Computed values

[evGW0@PBEsol] Pb2SeTe (Pmn2_1): theoretical direct band gap = 0.866 eV [measured: PbSe0.5Te0.5 (alloy, Fm-3m): band gap 0.3 eV (300 K, optical gap)]
[hybrid DFT (HSE06)] BaCaTi2O6 (P4/mmm): theoretical direct band gap = 3.367 eV
[DFT-PBEsol] LiHS (lithium hydrosulfide) (Pmc2_1): theoretical direct band gap = 3.313 eV
[hybrid DFT (HSE06)] MgSe2Zn (I-42d): theoretical direct band gap = 3.057 eV
[B3PW91] Hg3MgSSeTe2 (Cm): theoretical direct band gap = 0.782 eV
[HSE06+D3] C2H8ClNOGe (P-1): theoretical direct band gap = 5.411 eV
[DFT (LDA)] C2HCl5 (Pnma), uniaxial strain ε = +1.6% along [001]: theoretical direct band gap = 4.443 eV
[vdW-DF-C09] S5SeTiZr2 (Cm), (001) plane strained biaxially by -1.5%: theoretical direct band gap = 0.499 eV
[DD-r2SCANH] C2H8IN (C2/m), external pressure of 1.5 GPa: theoretical direct band gap = 7.355 eV
[r2SCAN+rVV10] Ge5Se8Sn3 (P1): theoretical direct band gap = 1.075 eV
[r2SCAN+rVV10] Br3InMg (Pnma): theoretical direct band gap = 2.598 eV
[B3PW91] Ba2Cu2La2S3Se3 (Pm): theoretical direct band gap = 2.144 eV
[revTPSS] AlCdCuS3 (Cm): theoretical direct band gap = 0.807 eV
[WC] CoH6NaPb (F-43m): theoretical direct band gap = 1.117 eV
[HSE06+D3(BJ)] Cr2S3Se (P3m1), +1% equibiaxial strain in (0001), other strain components zero: theoretical direct band gap = 0.740 eV
[hybrid DFT (HSE06)] O8Ti3Zr (Pm), uniaxial strain ε = -2.4% along [010]: theoretical direct band gap = 4.369 eV